DFT results

GGA-PBEsol predicts that SrZn2As2 [P-3m1] has a lattice parameter a of 4.188 Å, a length of lattice vector c of 7.192 Å, a volumetric mass density of 5.597 g/cm³, a mean nearest-neighbor separation of 2.639 Å and a mean nearest-neighbour (NN) distance of arsenic for a coordination number of 4 of 2.538 Å. When it is measured, a = 4.223, c = 7.268 Å (powder X-ray diffraction).